* (100)-oriented monoclinic PtCu5 surface (C2/m, no. 12), 5.2 Å slab: r²SCAN electron work function 4.48 eV
* (001)-oriented cubic MgAl surface (Fd-3m, no. 227), 4.2 Å slab: AM05 surface energy σ 0.98 J/m2
* rhombohedral In2GaAlO6 (R3, no. 146), Mg incorporated on the Al sublattice, 1 of 4 replaced: GGA-PBE lattice parameter a 5.307 Å, unit-cell edge length c 14.05 Å, avg. dopant–NN distance (6 neighbors) 2.106 Å, volumetric strain based on volume per atom 1.412 %
* trigonal TiZrS3Se (P3m1, no. 156), In incorporated on the Zr sublattice, 1 of 4 replaced: DFT-LDA (remark: doubtful: it includes the strain energy of another functional's geometry) substitution energy E_sub 4.46 eV
* monoclinic GaP (gallium(III) phosphide) (C2/m, no. 12), neutral vacant P site, biaxially strained by -1% in the (11-20) plane, supercell of 36 atoms, gallium-rich: DFT-LDA (remark: doubtful: it includes the strain energy of another functional's geometry) E_form 1.96 eV
* InGaS3 (R32), Ge substituting for Ga, 25% Ge: GGA-PBEsol (remark: doubtful: the moment doesn't fit the electron count, so bands are partly filled on this k-mesh) net magnetic moment of the simulation cell (spin only) 0.871 μB, highest spin magnetic moment among all atomic sites 0.128 μB
* cubic Cd (cadmium metal) (Fm-3m, no. 225): revPBE+D3(BJ) calculated energy band gap 0.00 eV [measured: Cd (phase not stated): band gap 0 eV (metallic, no gap)]
* trigonal SnSi2Ge3 (P3m1, no. 156), Bi incorporated on the Si sublattice (site 2 of 2), 1 of 8 replaced: GGA-PBE substitution energy E_sub 0.78 eV
* (11-20)-oriented rhombohedral CdZn4Se5 surface (R3m, no. 160), 4.0 Å slab: DFT-LDA electron affinity χ 3.58 eV
* rhombohedral boron nitride, ultrathin sheet, layer number N = 1: LDA (VWN) hole conductivity effective mass (directional harmonic mean) 0.626 m0
* trigonal Ta2Nb3VN6 (P3, no. 143): r²SCAN volume per atom 11.1 A^3/atom
* ZnP2 (zinc diphosphide), slab cut parallel to the (001) plane, ≈14-Å-thick layer: GGA-PBEsol VBM depth below vacuum 5.07 eV
* CdHgSTe (Pmm2), I substituting for Te (next to 2 Cd and 2 Hg), 1 in 8: GGA-PBE lattice parameter a 4.435 Å, cell length b 4.519 Å, unit-cell edge length c 12.66 Å, avg. dopant–NN distance (4 neighbors) 3.161 Å, volumetric strain based on volume per atom 1.639 %
* (001)-oriented FeSi-type ruthenium monosilicide surface, 4.7 Å slab: PET-OMat-S (machine-learned potential) surface energy σ 2.03 J/m2
* CoFe, slab cut parallel to the (010) plane, ~10 Å slab cut parallel to {110} of the cubic parent structure, with W occupying the outermost Fe sites: DFT-LDA DOS within ~0.2 eV of E_F 1.385 states/eV per atom, spin polarization around the Fermi energy -41.83 %, highest spin magnetic moment among all atomic sites 2.582 μB
* hexagonal Zr3Ti2Si3 (P63/mcm, no. 193), Nb incorporated on the Zr sublattice, 1 of 12 replaced: BLYP (remark: doubtful: it includes the strain energy of another functional's geometry) substitution energy E_sub 0.59 eV
* galena (lead(II) sulfide), Ga incorporated on the Pb sublattice, 1 of 16 replaced: HSE calculated ε(lowest unoccupied) − ε(highest occupied) 0.000 eV
* rhombohedral CuCdHfSnO6 (R3, no. 146): revPBE (remark: doubtful: it includes the strain energy of another functional's geometry) heat of formation -1.58 eV atom⁻¹
* Ga4C (R-3m), neutral Ga vacancy (4-fold site), 30-atom cell: GGA-PBE (remark: doubtful: a label or description may not fit the structure that was computed) mean outward relaxation of the nearest neighbours around the defect 0.350 Å
* NbP (I41md), (110) surface, 5.9 Å film: revPBE calculated energy band gap 0.00 eV [measured: bulk NbP (I41md): band gap 0 eV (a metal, no gap)]
* tetragonal ZrTiO4 (zirconium titanate) (I-4m2, no. 119), (100) surface plane, 5.9 Å slab: GGA-PBEsol calculated energy band gap 2.57 eV [measured: bulk ZrTiO4 (alloy, Pbcn): band gap 3.65 eV (diffuse reflectance at room temperature)]
* trigonal Ti2SeS2Te (P3m1, no. 156): rev-vdW-DF2 (remark: doubtful: it includes the strain energy of another functional's geometry) enthalpy of mixing ΔH_mix from the P3m1 end members Ti2Se3Te and Ti2S3Te -12.32 meV per atom
* (010)-oriented orthorhombic AuCdSn8 surface (C222, no. 21), 17.7 Å slab: GGA-PBEsol mean nearest-neighbor separation 2.855 Å, distance between the top and bottom atomic planes of the slab 14.63 Å, minimum distance between any two atoms 2.766 Å
* GeSi3C3Sn (R3m), (11-20) surface, 5.0 Å film: SevenNet-0 (machine-learned potential) surface energy σ 0.89 J/m2